Crystal; Space group; System; measured; Functional; Remark; Result
NaScO2; I41/amd, no. 141; Lu replacing Sc (LuSc), on 1 of 8 sublattice sites; -; r2SCAN; -; "a-axis length 4.415 angstrom; unit cell dimension c 9.434 angstrom; average nearest-neighbor distance at the 6-coordinate dopant site 2.243 angstrom; per-atom volume change ΔV/V_0 1.667 %"
Al4C2Si; -; (11-20) slab, approximately 7 Å thick, indexed in the unit cell of the ordered structure; -; PBE; -; "a-axis length 6.157 angstrom; lattice parameter b 9.368 angstrom; mean nearest-neighbor separation 2.037 angstrom; distance between the outermost atomic planes 6.381 angstrom"
Ti3MoN2; Imm2, no. 44; -3% (001) epitaxial strain, {001} in tetragonal indexing; -; PBE; -; "a-axis length 4.042 angstrom; lattice parameter b 4.064 angstrom; unit cell dimension c 8.843 angstrom"
Li2NbOsO6; R-3, no. 148; Bi replacing Nb (BiNb), on 1 of 4 sublattice sites; -; PBEsol; -; "a-axis length 5.140 angstrom; unit cell dimension c 13.91 angstrom; average nearest-neighbor distance at the 6-coordinate dopant site 2.234 angstrom; per-atom volume change ΔV/V_0 2.260 %"
RbSn2AsBr2; P-6m2; S substituting for Br, 1 in 8; -; r2SCAN; -; "a-axis length 4.221 angstrom; unit cell dimension c 12.47 angstrom; average nearest-neighbor distance at the 6-coordinate dopant site 3.241 angstrom; per-atom volume change ΔV/V_0 -1.036 %"
ordered Hf0.5Zr0.5; P-6m2, no. 187; -; -; PBEsol; -; "a-axis length 3.172 angstrom; unit cell dimension c 5.053 angstrom"
MnZn4Te5; Cm, no. 8; -; -; PBE; -; "a-axis length 7.614 angstrom; lattice parameter b 4.396 angstrom; unit cell dimension c 18.13 angstrom"
Zr2CN; P-6m2, no. 187; S replacing N (SN), on 1 of 8 sublattice sites; -; PBEsol; -; "a-axis length 3.243 angstrom; unit cell dimension c 11.09 angstrom; average nearest-neighbor distance at the 8-coordinate dopant site 2.559 angstrom; per-atom volume change ΔV/V_0 2.871 %"
In3Al2N2As3; Cm, no. 8; -; -; PBE; -; "a-axis length 20.30 angstrom; lattice parameter b 3.812 angstrom; unit cell dimension c 5.466 angstrom; D_calc 5.299 g cm⁻³; mean nearest-neighbor separation 2.207 angstrom; ∠(a, c) of the conventional cell 105.3 deg"
Ge2SiC; Pmm2, no. 25; P replacing C (PC), dopant: P, 25%; -; r2SCAN; doubtful: the cells may differ in a second way, such as a distortion that only some of them made, so their differences needn't come from the stated change; "a-axis length 3.652 angstrom; lattice parameter b 3.684 angstrom; unit cell dimension c 5.093 angstrom; average nearest-neighbor distance at the 4-coordinate dopant site 2.447 angstrom; per-atom volume change ΔV/V_0 7.615 %"
Cu2Al3; P-3m1; -; a = 4.106, c = 5.094 Å (powder); PBE; -; "a-axis length 4.149 angstrom; unit cell dimension c 5.053 angstrom"
Li4H8O4Br3Cl; Pm, no. 6; -; -; PBEsol; -; "a-axis length 5.527 angstrom; lattice parameter b 7.697 angstrom; unit cell dimension c 5.578 angstrom; D_calc 2.625 g cm⁻³; mean nearest-neighbor separation 1.452 angstrom; ∠(a, c) of the conventional cell 91.06 deg"
ordered Sn0.25Si0.75; Pmma, no. 51; -; -; r2SCAN; -; "a-axis length 3.990 angstrom; lattice parameter b 8.128 angstrom; unit cell dimension c 5.708 angstrom"
ordered Ge1.5Si1.5N4; Pm, no. 6; -; -; LDA; -; "a-axis length 7.772 angstrom; lattice parameter b 2.977 angstrom; unit cell dimension c 7.797 angstrom"
Co3Ir; P63/mmc; Cu substituting for Ir, 1 in 6; -; PBE; -; "a-axis length 5.128 angstrom; unit cell dimension c 4.116 angstrom; average nearest-neighbor distance at the 12-coordinate dopant site 2.549 angstrom; per-atom volume change ΔV/V_0 -0.548 %"
In3P2As; I-4m2, no. 119; -; -; PBE; -; "a-axis length 4.270 angstrom; unit cell dimension c 18.08 angstrom"
ZrTi3VN5; I4mm, no. 107; -; -; PBE; -; "a-axis length 3.053 angstrom; unit cell dimension c 21.57 angstrom; D_calc 5.880 g cm⁻³; mean nearest-neighbor separation 2.085 angstrom; shortest interatomic distance d_min 2.047 angstrom"
La3GaBr3; Pm-3m, no. 221; -; a = 6.075 Å (diffraction); PBE; -; a-axis length 6.143 angstrom
Ti3Sb; Pm-3n; Cd substituting for Sb, 12.5% Cd; -; PBE; -; "a-axis length 5.221 angstrom; average nearest-neighbor distance at the 12-coordinate dopant site 2.939 angstrom; per-atom volume change ΔV/V_0 0.067 %"
SnPtS2Se2; Pm; Bi substituting for Se (next to 1 Pt and 2 Sn), 1 in 8; -; r2SCAN+D3(BJ); -; "a-axis length 5.695 angstrom; lattice parameter b 3.673 angstrom; unit cell dimension c 6.459 angstrom; average nearest-neighbor distance at the 3-coordinate dopant site 2.912 angstrom; per-atom volume change ΔV/V_0 1.352 %"
NaSi2N3; Cmc21, no. 36; Cd replacing Na (CdNa), dopant: Cd, 25%; -; r2SCAN; -; "a-axis length 9.494 angstrom; lattice parameter b 5.515 angstrom; unit cell dimension c 4.909 angstrom; average nearest-neighbor distance at the 5-coordinate dopant site 2.612 angstrom; per-atom volume change ΔV/V_0 1.755 %"
YSc2InN4; I-4m2, no. 119; -; -; PBEsol; -; "a-axis length 4.628 angstrom; unit cell dimension c 9.241 angstrom; D_calc 5.867 g cm⁻³; mean nearest-neighbor separation 2.241 angstrom; shortest interatomic distance d_min 2.199 angstrom"
Al2Ti; Fm-3m, no. 225; -; Al2Ti (I41/amd): density 3.512 g/cm³ (X-ray density); PBEsol; -; "a-axis length 6.147 angstrom; D_calc 2.912 g cm⁻³; mean nearest-neighbor separation 2.662 angstrom; shortest interatomic distance d_min 2.662 angstrom"
WMoGe2Si2; P4mm; Ga substituting for Ge (next to 1 Mo, 5 Si and 4 W), 6.25% Ga; -; PBEsol; -; "a-axis length 3.249 angstrom; unit cell dimension c 8.028 angstrom; average nearest-neighbor distance at the 10-coordinate dopant site 2.672 angstrom; per-atom volume change ΔV/V_0 0.037 %"
CaAg; Cmcm, no. 63; Ga replacing Ag (GaAg), on 1 of 12 sublattice sites; -; PBE; -; "a-axis length 4.084 angstrom; lattice parameter b 11.39 angstrom; unit cell dimension c 4.679 angstrom; average nearest-neighbor distance at the 9-coordinate dopant site 3.112 angstrom; per-atom volume change ΔV/V_0 -0.296 %"
ordered CdSe0.25Te0.75; R3m, no. 160; vanadium replacing Cd (site 1 of 4), dopant: V, 25%; -; PBEsol; -; "a-axis length 4.469 angstrom; unit cell dimension c 43.65 angstrom; average nearest-neighbor distance at the 4-coordinate dopant site 2.677 angstrom; per-atom volume change ΔV/V_0 -4.029 %"
InAlCTe; R3m, no. 160; -; -; PBEsol; -; "a-axis length 3.858 angstrom; unit cell dimension c 20.48 angstrom; D_calc 5.311 g cm⁻³; mean nearest-neighbor separation 2.190 angstrom; shortest interatomic distance d_min 1.930 angstrom"
bcc elemental tantalum; -; Zr on a lattice site (ZrTa), on 1 of 32 sublattice sites; -; PBEsol; -; "a-axis length 3.286 angstrom; average nearest-neighbor distance at the 8-coordinate dopant site 2.888 angstrom; per-atom volume change ΔV/V_0 0.581 %"
2H-aluminium nitride; -; (0001) biaxial strain, ε_∥ = -1.5%; unstrained AlN (wurtzite, P63mc): a = 3.112 Å (300 K); PBE; -; "a-axis length 3.082 angstrom; unit cell dimension c 5.056 angstrom"
VO2; -; (100) film, about 9 Å thick; -; PBE; -; "a-axis length 2.840 angstrom; lattice parameter b 4.579 angstrom; mean nearest-neighbor separation 1.846 angstrom; distance between the outermost atomic planes 8.900 angstrom"
Sc2InGaO6; R3, no. 146; Ge replacing In (GeIn), on 1 of 4 sublattice sites; -; PBEsol; -; "a-axis length 5.265 angstrom; unit cell dimension c 14.13 angstrom; average nearest-neighbor distance at the 6-coordinate dopant site 2.121 angstrom; per-atom volume change ΔV/V_0 -0.674 %"
C15 LaRu2; -; Pt replacing Ru (PtRu), on 1 of 16 sublattice sites; -; PBE; -; "a-axis length 7.725 angstrom; average nearest-neighbor distance at the 6-coordinate dopant site 2.783 angstrom; per-atom volume change ΔV/V_0 0.388 %"